rhombohedral TaTe2H (space group #160) by rev-vdW-DF2 -> mean atomic volume 20.5 Å³/atom
orthorhombic NbMoSi (space group #46) by PBEsol -> mean atomic volume 15.1 Å³/atom
orthorhombic ZrTi2HfO8 (space group #65) by r2SCAN -> mean atomic volume 11.5 Å³/atom
SnSi2 (space group P3m1), +2.4% biaxial strain in the (0001) plane by GFN1-xTB (tight binding) -> mean atomic volume 26.1 Å³/atom
cubic Be3ZnSe4 (space group #215) by r2SCAN -> mean atomic volume 18.6 Å³/atom
triclinic TaS2IBr (space group #2) by vdW-DF3-opt2 -> mean atomic volume 26.2 Å³/atom
NbSe2 (space group P63/mmc) by r2SCAN+SOC -> mean atomic volume 25.6 Å³/atom [experimental value: volume 21.44 Å³/atom (diffraction)]
rhombohedral In2Ga2AlP5 (space group #160) by r2SCAN+D3(BJ)+SOC -> mean atomic volume 22.1 Å³/atom
trigonal HgZnSSe (space group #156), ε_biax = +2% in the (0001) plane by PET-MAD-S 1.6+D3(BJ) (machine-learned potential) -> mean atomic volume 24.5 Å³/atom
orthorhombic RhGeO4 (space group #65) by PBEsol -> mean atomic volume 9.9 Å³/atom
rhombohedral ZnIn2SnO6 (space group #146), ε_[0001] = +1.2%, uniaxial by MACE-MPA-0 (machine-learned potential) -> mean atomic volume 12.6 Å³/atom
tetragonal HfTiN2S (space group #107) by HSE06 -> mean atomic volume 18.2 Å³/atom
triclinic scandium dioxide (ScO2) (space group #2) by r2SCAN -> mean atomic volume 10.9 Å³/atom
LaInSe2 (space group Pmn21) by LAK -> mean atomic volume 29.2 Å³/atom
tetragonal LiAg2SbS4 (space group #82) by optB86b-vdW -> mean atomic volume 23.1 Å³/atom
orthorhombic K2Mg3GeP4 (space group #21) by PET-OMat-S (machine-learned potential) -> mean atomic volume 25.3 Å³/atom